Computed values

With HSE06, we obtain for chalcopyrite LiInS2 in I-42d a volume of 22.8 Å³/atom. When LiInS2 (Pna21) is measured, the volume is 22.43 Å³/atom (diffraction).

Calculations on cubic TeZn with r²SCANh yield a volume of 28.6 Å³/atom. As measured, it has a volume of 28.08 Å³/atom (diffraction).

With r²SCAN, we obtain for MgNiTe in F-43m a volume of 18.5 Å³/atom.

Calculations on GaO6PaSr2 in P21/c with r²SCAN yield a volume of 13.8 Å³/atom.

Calculations on La2O6SiZn in R-3 with PBE0 yield a volume of 11.2 Å³/atom.

Calculations on PdV5 in P-3m1 (without spin polarization) with PBE yield a volume of 13.7 Å³/atom.

Calculations on BaHg2Sb2 in P-3m1 with r²SCAN yield a volume of 32.9 Å³/atom.

Calculations on NiFeF5 in C2/m with r²SCAN yield a volume of 11.8 Å³/atom.

Calculations on N2NdTi in R-3m with PBE yield a volume of 12.8 Å³/atom.

With r²SCAN+D4, we obtain for Ge2SbTe2 in R-3m a volume of 26.9 Å³/atom.

With r²SCAN, we obtain for Co2Ni2P in P4/nmm a volume of 11.2 Å³/atom.

Calculations on Cs2PtN2 in Immm with r²SCAN+rVV10 yield a volume of 27.7 Å³/atom.

With r²SCAN+rVV10, we obtain for Cu2Te3Zn in Imm2 a volume of 25.6 Å³/atom.

Calculations on Na2RuTaO6 in Fm-3m with r²SCAN yield a volume of 11.7 Å³/atom.

Calculations on TlFeCl4 in Cm with r²SCAN+U+rVV10 yield a volume of 26.7 Å³/atom.

With r²SCAN+rVV10, we obtain for Rb2LiCl3 in Cmcm a volume of 27.3 Å³/atom.

With r²SCAN, we obtain for AgB2Li2 in P-3m1 a volume of 11.8 Å³/atom.

Calculations on GdNi3IrB in C222 with r²SCAN yield a volume of 13.2 Å³/atom.

With r²SCAN, we obtain for B2Ba3MoO9 in Cm a volume of 14.2 Å³/atom.

With PBE, we obtain for NbPZr in Pnma a volume of 17.1 Å³/atom. Experimentally, it has a volume of 17.08 Å³/atom (diffraction).

With PBE, we obtain for BLaMoO6 in P21 a volume of 13.2 Å³/atom. Experiment gives BLaMoO6 (P21/c) a volume of 12.84 Å³/atom (173 K, diffraction).

Calculations on AgC4N3 in Ima2 with r²SCAN yield a volume of 16.0 Å³/atom.

Calculations on CsCu3Se2 in P-3m1 with PBE yield a volume of 31.0 Å³/atom.

With r²SCAN, we obtain for DyGaSb2 in Cmcm a volume of 26.2 Å³/atom.